DFT results

WC predicts that the MgO2Zn (11-20) surface [R3m] (9.8 Å thick) has a calculated electronic band gap of 1.80 eV. In experiments on MgO2Zn (alloy, P63mc), the band gap is 4.5 eV (film).
PBE predicts that Ba4Bi3SbZn2 [Cm] has a calculated electronic band gap of 0.15 eV.
PBEsol predicts that Hf2Se6Zr [C2/m] (remark: doubtful: the gap is so narrow that the bands may be crossed or inverted) has a calculated electronic band gap of 0.05 eV.
PBEsol gives the Ge2NiZr (100) surface [Pmn21] (3.9 Å thick) a calculated electronic band gap of 0.00 eV.
LDA predicts that the NaNbO3 (11-20) surface [R3c] (8.1 Å thick) has a calculated electronic band gap of 2.84 eV. When bulk NaNbO3 (Pbcm) is measured, the band gap is 3.48 eV.
PBE gives the GeN2Sn (010) surface [Ima2] (7.8 Å thick) a calculated electronic band gap of 1.16 eV.
PBE predicts that InGaAl2O6 [Cm] has a calculated electronic band gap of 2.53 eV.
HSE06 predicts that a freestanding sheet of Se4SnTi has a calculated electronic band gap of 0.00 eV.
PBE0@PBE predicts that the β-N4Si3 (0001) surface (7.3 Å thick) has a calculated electronic band gap of 4.01 eV. As measured, bulk N4Si3 (amorphous) has a band gap of 5.0 eV (stoichiometric).
revPBE+D3(BJ) gives the (010) surface of PbGeO4 [Cmmm] (3.4 Å film) a calculated electronic band gap of 0.00 eV.
LDA gives the AuPd (100) surface [P4/nmm] (5.7 Å thick) a calculated electronic band gap of 0.00 eV.
PBEsol gives Au3CdSn [P3m1] a calculated electronic band gap of 0.00 eV.
PBE predicts that the BiPd (11-20) surface [P63/mmc] (4.3 Å thick) has a calculated electronic band gap of 0.00 eV. When bulk BiPd (orthorhombic, Cmc21) is measured, the band gap is 0 eV (a metal, no gap).
HSE06@PBE predicts that MgSiO3 [R32] has a calculated electronic band gap of 6.79 eV. Experimentally, MgSiO3 (enstatite, Pbca) has a band gap of 8.8 eV (300 K, normal-incidence specular reflectance).
PBEsol gives GaGeHSr [P3m1] a calculated electronic band gap of 0.40 eV.
HSE06 gives BrMoTe4 [P-1] a calculated electronic band gap of 1.22 eV.
HSE06@PBE predicts that β-I2Pt has a calculated electronic band gap of 1.84 eV.
PBEsol gives B2NbO8Ta [I-4m2] a calculated electronic band gap of 3.00 eV.
PBEsol predicts that the wolframite InO4Ta (010) surface (11.6 Å thick) has a calculated electronic band gap of 3.08 eV.
PBEsol gives Al2Ga3InSb6 [Cm] a calculated electronic band gap of 0.00 eV.
LDA gives Ge2N4O2SiTi [P1] a calculated electronic band gap of 2.62 eV.
PBEsol predicts that high quartz (O2Si) has a calculated electronic band gap of 5.54 eV. Experiment gives O2Si (amorphous) a band gap of 8.9 eV (approximate).
HSE06+D3(BJ) predicts that B1 SrTe has a calculated electronic band gap of 2.40 eV. Measurements on it find a smallest direct gap of 3.6 eV (optical spectroscopy).
PBE+D3(BJ) gives a sheet of TaSn2S5Se [Cm] (1 layer) a calculated electronic band gap of 0.00 eV.
SCAN predicts that ZrAl3 [Fmmm] has a calculated electronic band gap of 0.00 eV. Measurements on ZrAl3 (tetragonal, I4/mmm) find a band gap of 0 eV (a metal, no gap).
WC gives Ag3CuI4 [P-43m] a calculated electronic band gap of 1.29 eV.
PBE predicts that BiS2Tl [R-3m] has a calculated electronic band gap of 0.23 eV. When it is measured, the band gap is 0.4 eV.
HSE06 gives Cl8Li6Mn [Fm-3m] a calculated electronic band gap of 5.45 eV.
PBE+D3 gives the AsGaInSb (11-20) surface [P3m1] (8.6 Å thick) a calculated electronic band gap of 1.00 eV.
LDA predicts that BiSbS3 [C2/m] (remark: doubtful: it relaxed to a cell whose proportions differ from the given one's by over 8%) has a calculated electronic band gap of 0.23 eV.
PW91 predicts that the (11-20) surface of SrPtAs [P63/mmc] (6.4 Å film) has a calculated electronic band gap of 0.00 eV. In experiments on bulk SrPtAs (P63/mmc), the band gap is 0 eV (a metal, no gap).
HSE06 gives YScN2 [P4/mmm] a calculated electronic band gap of 1.02 eV.